DFT results

- ZrMoTe4 (P-6m2), Br substituting for Te (next to 3 Mo), 2.78% Br: rev-vdW-DF2 a-axis length 3.704 Å, unit-cell parameter c 14.02 Å, doped-site bond distance d_avg, averaged over the 3 nearest neighbours 2.658 Å, change in cell volume per atom -0.076 %
- K2TlIn (F-43m): PBE a-axis length 8.198 Å, ρ 4.790 g/cm³, average nearest-neighbor distance ⟨d_NN⟩ 3.550 Å, shortest nearest-neighbor distance 3.550 Å
- spinel ZnGa2O4 (Fd-3m), In substituting for Ga, 1 in 8: PBE a-axis length 8.525 Å, doped-site bond distance d_avg, averaged over the 6 nearest neighbours 2.158 Å, change in cell volume per atom 2.685 %
- InAlN2 (indium aluminum nitride) (Cm), point defect P(N) (site 6 of 6), 1-in-18 replacement: r2SCAN a-axis length 12.32 Å, unit-cell edge length b 3.334 Å, unit-cell parameter c 8.051 Å, doped-site bond distance d_avg, averaged over the 4 nearest neighbours 2.339 Å, change in cell volume per atom 3.316 %
- O3-type NaCrS2 (R-3m): r2SCAN a-axis length 3.578 Å, unit-cell parameter c 19.34 Å; vs measured: a = 3.554, c = 19.492 Å (300 K, diffraction)
- 4H-cadmium diiodide, point defect S(I) (site 1 of 2), 1-in-16 replacement: PBE+D3(BJ) a-axis length 4.218 Å, unit-cell parameter c 13.47 Å, doped-site bond distance d_avg, averaged over the 3 nearest neighbours 2.590 Å, change in cell volume per atom -2.318 %
- anti-Ruddlesden-Popper Sr4Sb2O: PBEsol a-axis length 4.926 Å, unit-cell parameter c 17.09 Å, ρ 4.884 g/cm³, average nearest-neighbor distance ⟨d_NN⟩ 2.823 Å, shortest nearest-neighbor distance 2.463 Å
- cubic Laves phase BiAu2, point defect Ge(Bi), 1-in-8 replacement: PBEsol a-axis length 7.911 Å, doped-site bond distance d_avg, averaged over the 16 nearest neighbours 3.279 Å, change in cell volume per atom -1.096 %